Q: What does DFT-PBEsol give for rhombohedral YGaCO [R$\bar{3}$m] (-1.5% [1$\bar{1}$00] uniaxial strain) (remark: without LO-TO splitting)?
A: The ω$_{max}$(Γ) is 650 cm⁻¹.

Task: estimate the PET-OMAD-S (machine-learned potential) result for orthorhombic ordered Ba$_{0.75}$Ca$_{0.25}$Te [Cmmm] (remark: without LO-TO splitting).
Answer: ω$_{max}$(Γ) 151 cm⁻¹

Task: estimate the DFT (r2SCAN) result for Ge2Sn3 [R3m] (+4.5% biaxial strain in the (0001) plane, other dimensions held) (remark: without LO-TO splitting).
Answer: ω$_{max}$(Γ) 210 cm⁻¹

Task: estimate the DFT (LDA) result for Nb3WO8 [Pm-3m] (+0.8% uniaxial strain along [111]).
Answer: DOS within ~0.4 eV of E$_{F}$ 1.017 states/eV per atom, E$_{strained}$ − E$_{unstrained}$ 0.243 meV/atom and tension-positive uniaxial stress 1.141 GPa

Q: What does hybrid DFT (HSE06) give for rhombohedral MgCd$_{2}$Zn$_{2}$O$_{5}$ [R3m] (biaxial ε$_{∥}$ = +2%, (10$\bar{1}$0) plane)?
A: The lowest zone-center optical phonon frequency (negative if imaginary) is 38.50 cm⁻¹.

Task: estimate the vdW-DF-cx result for AlSnO3 [P-31m].
Answer: computed electronic band gap 2.06 eV

Q: What does DFT-PBEsol give for Sr4CdS5 [I4/mmm]?
A: The cell volume per atom is 25.3 Å³/atom.

In experiments on unstrained NiFe (alloy, Fm-3m), the saturation moment per atom is 1.64 μB (magnetic induction).
Q: What does r2SCAN+SOC give for L10 NiFe [P4/mmm] (+3% uniaxial strain along [100], other dimensions held)?
A: The magnetization M is 1.79 μB per atom.

Task: estimate the DFT (LDA) result for orthorhombic K$_{2}$OsO$_{2}$Br$_{2}$Cl$_{2}$ [Fmmm].
Answer: cell volume per atom 22.3 Å³/atom

Task: estimate the DFT (LDA) result for trigonal Ca$_{2}$Cu$_{3}$ [P$\bar{3}$m1] (remark: doubtful: it includes the strain energy of another functional's geometry).
Answer: ΔE$_{f}$ -0.06 eV atom⁻¹

Q: What does PET-MAD-S 1.6 (machine-learned potential) give for orthorhombic RaMg$_{2}$SeS$_{2}$ [Immm]?
A: The G$_{Hill}$ is 30.31 GPa, the Young's modulus (Voigt–Reuss–Hill average) is 75.88 GPa, the ν (Hill average) is 0.252, the longitudinal sound velocity v$_{l}$ (polycrystalline) is 4.466 km/s, the polycrystalline transverse sound velocity is 2.573 km/s and the θ$_{D}$ from elastic constants is 289.9 K.

Task: estimate the PET-MAD-S 1.6+D3(BJ) (machine-learned potential) result for rhombohedral FrInSe$_{2}$ [R$\bar{3}$m].
Answer: G$_{Hill}$ 20.73 GPa, Young's modulus (Voigt–Reuss–Hill average) 53.26 GPa, elastic modulus C$_{11}$ 65.31 GPa, elastic modulus C$_{12}$ 29.81 GPa, elastic modulus C$_{13}$ 23.17 GPa and elastic modulus C$_{33}$ 89.56 GPa

Task: estimate the DFT-PBEsol result for orthorhombic TiZnSi [Cmcm].
Answer: K$_{0}$ 117 GPa

Task: estimate the DFT (r2SCAN) result for triclinic ordered Si$_{0.5}$Ge$_{0.5}$O$_{2}$ [P1] (biaxial ε$_{∥}$ = +0.5%, (100) plane).
Answer: unit-cell parameter a 4.904 Å, unit-cell edge length b 7.429 Å, length of lattice vector c 7.471 Å, D$_{calc}$ 3.478 g/cm^3, avg. NN distance r$_{NN}$ 1.652 Å and min. Ge–1NN distance 1.728 Å

Experiment gives InVO4 (Cmcm) a volume of 13.53 Å³/atom (diffraction).
Task: estimate the r2SCAN+D3(BJ)+SOC result for InVO4 [Pnc2].
Answer: cell volume per atom 11.3 Å³/atom

Q: What does HSEsol give for orthorhombic Y$_{2}$Ag$_{2}$Ga [Cmmm]?
A: The DOS within ~0.2 eV of E$_{F}$ is 0.487 states/eV per atom.